Simulation summary

crystal & symmetry & case & functional & remark & result & expt. \\
\hline
I2K2Na2O & I4/mmm, tetragonal & - & vdW-DF-C09 & - & calculated minimum direct energy gap 1.450 eV & - \\
HfZrTi2Si4 & Pm & - & DFT (PBEsol) & - & formation enthalpy -0.88 eV per atom & - \\
AlGa2InSe6 & R3, rhombohedral & +1.6% biaxial strain in the (0001) plane & PET-MAD-S 1.6 (machine-learned potential) & - & E_strained − E_unstrained 5.102 meV/atom; half-trace of the in-plane stress tensor (compression negative) 2.233 GPa & - \\
CNTaV & R3m, rhombohedral & - & DFT (PBEsol) & - & cell volume per atom 9.8 Å³/atom & - \\
IrLaP & I4_1md, tetragonal & -1.5% biaxial strain in the (110) plane & SCAN & - & calculated VBM–CBM gap 0.00 eV & unstrained IrLaP (I41md): band gap = 0 eV (a metal, no gap) \\
AgBiO3 & R-3 & +2.4% uniaxial strain along [0001] & r2SCAN meta-GGA & - & mean density of states in a window of roughly ±0.2 eV centred on EF 0.590 states/eV per atom; E_strained − E_unstrained 1.279 meV/atom; uniaxial stress σ (positive in tension) 1.246 GPa & - \\
HgN2Si & R-3m, rhombohedral & at 2.5 GPa & r2SCAN+rVV10 & doubtful: it includes the strain energy of another functional's geometry & enthalpy difference with respect to the I-42d structure 464.0 meV/atom & - \\
Cu2AuCl3 & P-3m1 & - & r2SCAN meta-GGA & doubtful & mean density of states in a window of roughly ±0.2 eV centred on EF 0.164 states/eV per atom & - \\
β-RuTa & - & - & DFT (PBEsol) & - & mean density of states in a window of roughly ±0.2 eV centred on EF 1.476 states/eV per atom; Fermi-surface average of vF 3.344 10⁵ m/s & - \\
Mo2Nb2Se7Te & Pm, monoclinic & - & GFN1-xTB (tight binding) & doubtful: it relaxed to a cell whose proportions differ from the given one's by over 8% & mean density of states in a window of roughly ±0.4 eV centred on EF 0.546 states/eV per atom; polycrystalline shear modulus in the Voigt-Reuss-Hill approximation 17.71 GPa; E_VRH 48.05 GPa; Poisson's ratio from the Hill-averaged bulk and shear moduli 0.357 & - \\
As2In5P3 & R3m, rhombohedral & -1.2% biaxial strain in the (0001) plane & PET-OMat-S (machine-learned potential) & - & cell volume per atom 27.2 Å³/atom & - \\
Se4Sn3Te2 & P-3m1, trigonal & +1% biaxial strain in the (0001) plane & PBEsol+D3(BJ) & doubtful: the k-mesh, or the interpolation on it, may be too coarse & mean density of states in a window of roughly ±0.2 eV centred on EF 0.294 states/eV per atom & - \\
MoS3SeW & P3m1, trigonal & -3% biaxial strain in the (0001) plane & PBE+D3(BJ) & - & ε(0) 12.8 & - \\
diamond-cubic germanium & Fd-3m, cubic & - & MS2 & without LO-TO splitting & top zone-centre optical mode 302 1/cm & highest zone-centre phonon = 300 cm⁻¹ (at room temperature, by Raman spectroscopy, on intrinsic Ge) \\
Ga2SSe3Tl2 & P3m1, trigonal & at 1 GPa & HSE06 hybrid DFT & doubtful: the step to a band edge, which was taken from another method's bands, may not hold here & calculated minimum direct energy gap 0.503 eV & - \\
Pb2Zn2TeSe3 & Fmm2 & - & DFT-LDA & without LO-TO splitting & top zone-centre optical mode 226 1/cm & - \\